First-principles data

| Compound | Space group | Case | Theory | Result | lab value |
|---|---|---|---|---|---|
| BaLaCuSe3 | Pnma | - | hybrid DFT (HSE06) | theoretical E_g^dir 1.98 eV; theoretical SOC-corrected band gap 1.88 eV | - |
| NbCrGe | P-62m | wavelength: 633, thickness: 10 | DFT (PBEsol) | CIELAB b* 4; chroma in the L*a*b* color space 6; solar-weighted absorptance of a planar surface 40 %; luminous transmittance in daylight (10 nm film) 11 %; hyperbolic window width ΔE 0.00 eV; reflectivity difference ΔR between polarisations at λ = 633 nm 0 points | - |
| SiS | Cmc21 | - | AMSET without the carriers' screening of phonons (r2SCAN's bands fitted to HSE06's, with spin-orbit coupling) | AMSET-calculated hole mobility μ_h at 600 K 26 cm²/Vs; p-type PF_max (AMSET, 600 K) 9.0 μW/(cm K²); Seebeck coefficient calculated with AMSET at 600 K and a hole concentration of 10¹⁹ cm⁻³ 359 μV K⁻¹; peak p-type ZT at 600 K with an assumed lattice thermal conductivity 0.42; AMSET-calculated p-type mobility at 600 K along the axis with the second-highest mobility 12 cm²/Vs; polar optical phonon scattering rate of holes in the pure crystal at 600 K 129.5 per ps | - |
| K3MnO3 | P21/c | - | DFT (r2SCAN) | V/N 17.9 A^3/atom | volume 18.13 Å³/atom (diffraction) |